DFT results

Mg3MoO6 (R3) (at 600 K) was studied in r2SCAN, where its lattice thermal conductivity (a) equals 3.6 W/(m K), its lattice thermal conductivity (b) equals 3.6 W/(m K) and its lattice thermal conductivity (c) equals 3.2 W/(m K). TiRuTe (titanium ruthenium telluride) (F$\bar{4}$3m) was studied in r2SCAN (remark: signs depend on the cell's orientation), where its Pockels coefficient (r41) equals -0.99 pm/V. Within r2SCAN+rVV10, Cs$_{3}$Ca$_{2}$MgCl$_{9}$ (cesium calcium magnesium chloride) (P$\bar{3}$m1) (at 300 K) is found to have a lattice thermal conductivity (a) of 0.92 W/(m K), a lattice thermal conductivity (b) of 0.92 W/(m K) and a lattice thermal conductivity (c) of 0.88 W/(m K). Within r2SCAN, SrRuVO$_{6}$ (strontium ruthenium vanadium oxide) (P3) is found to have a mean phonon frequency (Sr) of 121 cm-1, a mean phonon frequency (Ru) of 249 cm-1, a mean phonon frequency (V) of 312 cm-1 and a mean phonon frequency (O) of 435 cm-1. Within r2SCAN, GeO$_{6}$SbSc (P4$_{2}$nm) is found to have a largest Pockels coefficient of 0.20 pm/V, a largest n3r of 1.94 pm/V and a largest n3r over the permittivity along the field of 0.16 pm/V. GaNTi$_{2}$ MAX phase was studied in r2SCAN, where its plasma energy equals 3.8 eV, its root mean square Fermi speed equals 0.41 ×10⁶ m/s, its states of both spins at Fermi level equals 0.41 per eV per atom, its electron phonon coupling lambda equals 0.30, its transport electron phonon coupling equals 0.32 and its phonon energy below which half of the transport coupling lies equals 31 meV. Within r2SCAN + spin-orbit coupling, valence-band holes in CaIrO3-type sodium magnesium fluoride (remark: The holes are so heavy that they may hop rather than move in bands, which the calculation assumes) is found to have a Seebeck coefficient at 900 K (doping 1e+18 per cm³) of 933 μV/K, a Seebeck coefficient at 900 K (doping 1e+19 per cm³) of 735 μV/K, a Seebeck coefficient at 900 K (doping 1e+20 per cm³) of 537 μV/K and a Seebeck coefficient at 900 K (doping 1e+21 per cm³) of 339 μV/K. Within r2SCAN + spin-orbit coupling, Ge$_{4}$SSe$_{3}$ (P$\bar{1}$) (remark: The undoped crystal's own electrons and holes change the coefficient by 10 μV/K or more up to 10¹⁸ per cm³ at 900 K, and the second set's often at heavier doping and lower temperature too. Those values hang on the gap, and on giving electrons and holes the same relaxation time. r2SCAN usually makes a gap too narrow. HSE06 gives these bands a gap of 1.43 eV) is found to have a undoped carriers of each sign (600 K) of 1.7e+15 per cm³ and a undoped carriers of each sign (900 K) of 1.5e+17 per cm³. Within HSE06 + spin-orbit coupling, CB electrons in As$_{4}$ClKO$_{6}$ (P6/mmm) is found to have a highest power factor over relaxation time (with a coefficient of at least 100 microvolt per K, 300 K) of 10 ×10¹⁰ W/(m K² s). Within r2SCAN + spin-orbit coupling, the Ir-Al compound IrAl$_{3}$ (P6$_{3}$/mmc) (remark: The undoped crystal's own electrons and holes change the coefficient by 10 μV/K or more up to 10²¹ per cm³ at 300 K, up to 10²¹ at 600 K and up to 10²¹ at 900 K, and the second set's often at heavier doping and lower temperature too. Those values, of which some even have their sign reversed, hang on the overlap, and on giving electrons and holes the same relaxation time. HSE06 gives these bands no gap) is found to have a undoped Seebeck coefficient (300 K) of -4 μV/K, a undoped Seebeck coefficient (600 K) of -7 μV/K and a undoped Seebeck coefficient (900 K) of -7 μV/K. Within r2SCAN+rVV10, HoIS (Pmmn) (at 300 K) is found to have a lattice thermal conductivity within one 100 nm grain (a) of 2.8 W/(m K), a lattice thermal conductivity within one 100 nm grain (b) of 2.5 W/(m K) and a lattice thermal conductivity within one 100 nm grain (c) of 0.34 W/(m K). Within r2SCAN, O$_{6}$Sr$_{2}$TeZn (C2/m) is found to have a static dielectric constant of 17. Experiment gives O6Sr2TeZn (C2/m) a static permittivity of 14.1 (powder). CaMg$_{3}$O$_{4}$ (calcium magnesium oxide) (Pmmm) (at 600 K) was studied in r2SCAN, where its lattice thermal conductivity (a) equals 6.3 W/(m K), its lattice thermal conductivity (b) equals 4.7 W/(m K) and its lattice thermal conductivity (c) equals 4.2 W/(m K). Within r2SCAN, CdSeO$_{4}$ (cadmium selenate) (Pmn2$_{1}$) (remark: without LO-TO splitting) is found to have a highest zone-center phonon frequency of 895 cm-1. K2Ag2GeS4 (Fddd) (at 300 K) was studied in r2SCAN, where its lattice thermal conductivity equals 0.62 W/(m K), its isotopically pure lattice thermal conductivity equals 0.62 W/(m K), its lattice thermal conductivity in 100 nm grains equals 0.54 W/(m K), its lattice thermal diffusivity equals 0.40 mm²/s, its isochoric heat capacity equals 1.54 MJ/(m³ K) and its heat capacity weighted anharmonic linewidth percent of frequency equals 5.9. Within r2SCAN, Cl$_{4}$H$_{2}$O$_{2}$Rb$_{2}$Se (Cmc2$_{1}$) is found to have an electronic permittivity of 3.00, an ionic permittivity of 7.06, a refractive index of 1.73, a birefringence of 0.224, a reflectance below the gap of 0.072 and an electronic polarisability of 23.0 Å³ per formula unit. Within r2SCAN, A15 HgZr$_{3}$ is found to have a phonon-limited resistivity at 300 K of 28 μΩ cm. NiVO3 (P-1) was studied in r2SCAN+U, where its isochoric specific heat at 298 K equals 0.591 J/(g K). NaCl-type zinc selenide was studied in r2SCAN + spin-orbit coupling (remark: The undoped crystal's own electrons and holes change the coefficient by 10 μV/K or more up to 10²¹ per cm³ at 300 K, up to 10²¹ at 600 K and up to 10²¹ at 900 K, and the second set's often at heavier doping and lower temperature too. Those values hang on the overlap, and on giving electrons and holes the same relaxation time. r2SCAN can close a real gap. HSE06 gives these bands no gap), where its undoped carriers of each sign (300 K) equals 6.1e+20 per cm³, its undoped carriers of each sign (600 K) equals 6.8e+20 per cm³ and its undoped carriers of each sign (900 K) equals 7.7e+20 per cm³. Within r2SCAN, Cu2ZnSiS4 (Pc) is found to have a vibrational free energy (50 K) of 44 meV/atom, a vibrational free energy (100 K) of 41 meV/atom, a vibrational free energy (200 K) of 26 meV/atom, a vibrational free energy (298 K) of 2 meV/atom, a vibrational free energy (600 K) of -114 meV/atom and a vibrational free energy (1000 K) of -324 meV/atom. Li2PtF6 (P42/mnm) (at 300 K) was studied in r2SCAN, where its frequency below which heat is carried (50%) equals 56 cm-1 and its frequency below which heat is carried (90%) equals 195 cm-1. Within r2SCAN, HgLiPS$_{4}$ (I$\bar{4}$) (at 300 K) is found to have a lattice thermal conductivity (a) of 0.69 W/(m K), a lattice thermal conductivity (b) of 0.69 W/(m K) and a lattice thermal conductivity (c) of 0.93 W/(m K). α-iron(III) oxide (R$\bar{3}$c) (at 300 K) was studied in r2SCAN+U, where its lattice thermal conductivity equals 14 W/(m K), its isotopically pure lattice thermal conductivity equals 14 W/(m K), its lattice thermal conductivity in 100 nm grains equals 8.4 W/(m K), its lattice thermal diffusivity equals 4.6 mm²/s, its isochoric heat capacity equals 3.14 MJ/(m³ K) and its heat capacity weighted anharmonic linewidth percent of frequency equals 1.8. In the lab, it shows a thermal conductivity of 11.3 W/(m K) (hematite, 298 K, natural). Within r2SCAN+rVV10, AlPS4 (I222) (at 300 K) is found to have a cubic forces at classical thermal displacements percent of harmonic of 15, a four phonon percent of heat carrying phonons scattering of 26 and a tunnelling percent of conductivity of 2.